Simulation summary

Y-Sn compound Y₂Sn₃ in No. 63 / DFT (PBEsol) / calculated bandgap 0.00 eV
tetragonal InAgSe₂, (110) in-plane biaxial strain of +0.5% / hybrid DFT (HSE06) / calculated bandgap 0.98 eV [measured: unstrained InAgSe2 (chalcopyrite, I-42d): band gap 1.22 eV (13 K, optical absorption)]
Mg-Cu compound Mg₂Cu in No. 123 / DFT (r2SCAN) / calculated bandgap 0.00 eV [measured: Mg2Cu (Fddd): band gap 0 eV (metallic, no gap)]
Zr₃HfSb₂P₂ in No. 156, -1.5% (101̄0) biaxial strain, out-of-plane dimension fixed / vdW-DF / calculated bandgap 0.00 eV
copper zinc tin sulfide (Cu₂ZnSnS₄) in No. 82 / MS2 / calculated bandgap 0.45 eV
TiN in P-6m2 / PBEsol+DMFT / calculated bandgap 0.00 eV [measured: TiN (rock-salt (B1), Fm-3m): band gap 0 eV (a metal, no gap)]
C₂H₁₂B₂N₂ in No. 14 / DD-PBE0 / calculated bandgap 9.51 eV
Ir-Rh-Ag compound Ir₂Rh₃Ag in No. 156, at the lattice parameters of Ir₂Co₃Ag / DFT (r2SCAN) / calculated bandgap 0.00 eV
SnSb₂Te₄ in No. 166, under uniaxial strain of -0.75% in the [11̄00] direction / GW (G0W0@r²SCAN) / calculated bandgap 0.44 eV
C₄Cl₃CoO₄Si in No. 146 / PBEsol+DMFT / calculated bandgap 3.86 eV
Zr3Pd4In2 in P-3m1, at 3 GPa / DFT-LDA / calculated bandgap 0.00 eV
ordered GeSe₀.₂₅Te₀.₇₅ in No. 26, (001) in-plane biaxial strain of +1.5% / evGW0@r²SCAN / calculated bandgap 0.58 eV
MgCaPH in No. 166, (0001) in-plane biaxial strain of +1% / hybrid DFT (HSE06) / calculated bandgap 2.06 eV
Al₂MgO₄ spinel, (110) in-plane biaxial strain of -1.5% / SCAN / calculated bandgap 6.25 eV
UAs in P63/mmc, started as wurtzite / hybrid DFT (HSE06) / calculated bandgap 0.00 eV [measured: UAs (Fm-3m): band gap 0 eV (a metal, no gap)]
Ca-Rh-Pt compound Ca₂Rh₃Pt in No. 166, pressure: 2.5 GPa / MS2 / calculated bandgap 0.00 eV
chalcopyrite TlCuTe₂, +3.38% [100]/[001] shear strain / TM / calculated bandgap 0.00 eV [measured: unstrained TlCuTe2 (phase not stated): band gap 0.9 eV]
zirconium carbide (Zr₂C) in No. 164 / DFT (PBEsol) / calculated bandgap 0.00 eV
Fe-Ni compound FeNi₅ in No. 65, under uniaxial strain of +4.5% in the [001] direction / mBEEF / calculated bandgap 0.00 eV
Co-Pt-Cu compound Co₃Pt₄Cu₅ in No. 156, under uniaxial strain of -0.75% in the [112̄0] direction / HISS / calculated bandgap 0.00 eV
Sn₂NbS₅Se in No. 156 / hybrid DFT (HSE06) / calculated bandgap 0.00 eV
C₆N₄ in No. 14 / DD-PBE0 / calculated bandgap 4.87 eV
Np in No. 129, (001) in-plane biaxial strain of +3.6% / DFT (r2SCAN) / calculated bandgap 0.00 eV [measured: unstrained Np (β, P4/nmm): band gap 0 eV (metallic, no gap)]
copper tin zinc oxide (Cu₂Sn₃ZnO₆) in No. 99 / DFT (r2SCAN) / calculated bandgap 0.00 eV
calcium zirconium lead oxide (CaZrPb₂O₆) in No. 216 / DFT (r2SCAN) / calculated bandgap 3.09 eV
Zr4Rh4SbAs3 in P-43m, -0.75% uniaxial strain along [001] / hybrid DFT (HSE06) / calculated bandgap 1.58 eV
magnesium beryllium zinc telluride (Mg₂BeZn₂Te₅) in No. 119, under uniaxial strain of -2.4% in the [110] direction / hybrid DFT (HSE06) (remark: doubtful: the cell may not be fully relaxed) / calculated bandgap 2.72 eV
yttrium scandium hafnium nitride (YSc₂Hf₃N₆) in No. 12, (010) in-plane biaxial strain of +1% / DFT (PBEsol) / calculated bandgap 0.00 eV
Pt₂Ti₄Si₃Ge in No. 38 / HSEsol / calculated bandgap 0.00 eV
C₁₂H₁₆Cl₂AuN₄O₂ in No. 2 / DFT (PBEsol) (remark: doubtful: a missing or small moment may come from starting with too little spin, or none) / calculated bandgap 0.00 eV
GdCuAl4Ge2 in R-3m / hybrid DFT (HSE06) / calculated bandgap 0.00 eV
Pb-Pd-Bi compound PbPd₆Bi in No. 65, P4/mmm-ordered / DFT (r2SCAN) / calculated bandgap 0.00 eV